{"formula": "Zn2PdNb", "sg": "P4/mmm, No. 123", "case": "(110)-oriented surface, 8.1 Å thick film", "xc": "HSE06", "remark": "doubtful: it includes the strain energy of another functional's geometry", "γ_surf [J m-2]": 1.7}
{"formula": "dicalcium plumbide (Ca2Pb)", "sg": "Pnma, No. 62", "xc": "LDA", "remark": "doubtful: it includes the strain energy of another functional's geometry", "E_form [eV atom⁻¹]": -0.7, "experiment": "formation enthalpy = -215.48 kJ/mol (298 K)"}
{"formula": "Ga2PtCa", "sg": "Cmcm, No. 63", "case": "(001)-oriented surface, 3.5 Å thick film", "xc": "r2SCAN", "γ_surf [J m-2]": 1.2}
{"formula": "BiNdSbO4I", "sg": "I4/mmm, No. 139", "xc": "PBEsol", "volume [Å³/atom]": 18}
{"formula": "famatinite Cu3SbS4", "sg": "I-42m, No. 121", "case": "In_Cu (site 2 of 2), substitution level 1/12", "xc": "PBEsol", "electronic DOS in a window of about ±0.4 eV centered on the Fermi energy [states/eV per atom]": 0.375}
{"formula": "KMnCl3", "sg": "P21/m", "case": "(001) surface, 8.0 Å film", "xc": "PBEsol+DMFT", "remark": "not the ground state", "largest paramagnetic-state d-shell local moment at long times [μ_B]": 4.862, "largest instantaneous d-shell moment m_inst [μ_B]": 4.876}
{"formula": "Zr4CuSe4S4", "sg": "F-43m", "xc": "TM", "electronic DOS in a window of about ±0.4 eV centered on the Fermi energy [states/eV per atom]": 0.315}
{"formula": "RuLaK2O6", "sg": "Fm-3m, No. 225", "case": "neutral V_O, relative to the pure elements, supercell of 30 atoms", "xc": "r2SCAN", "E_f [eV]": 0.9}
{"formula": "Co4Zr3Hf3Sc4", "sg": "P-1, No. 2", "xc": "PBEsol", "E_form [eV atom⁻¹]": -0.2}
{"formula": "elemental iron (Fe)", "sg": "P6/mmm, No. 191", "case": "(11-20)-oriented surface, 9.5 Å thick film", "xc": "MGGAC", "total magnetic moment per atom [μB per atom]": 2.7}
{"formula": "diyttrium triselenide (Y2Se3)", "sg": "C2/c, No. 15", "case": "(010)-oriented surface, 12.0 Å thick film", "xc": "r2SCAN", "calculated minimum direct energy gap [eV]": 2.323}
{"formula": "tin(IV) oxide (SnO2)", "sg": "Fd-3m, No. 227", "case": "(001)-oriented surface, 6.7 Å thick film", "xc": "HSE06@PBE", "IP [eV]": 7.5, "experiment": "SnO2 (rutile, P42/mnm): ionisation energy = 8.5 eV"}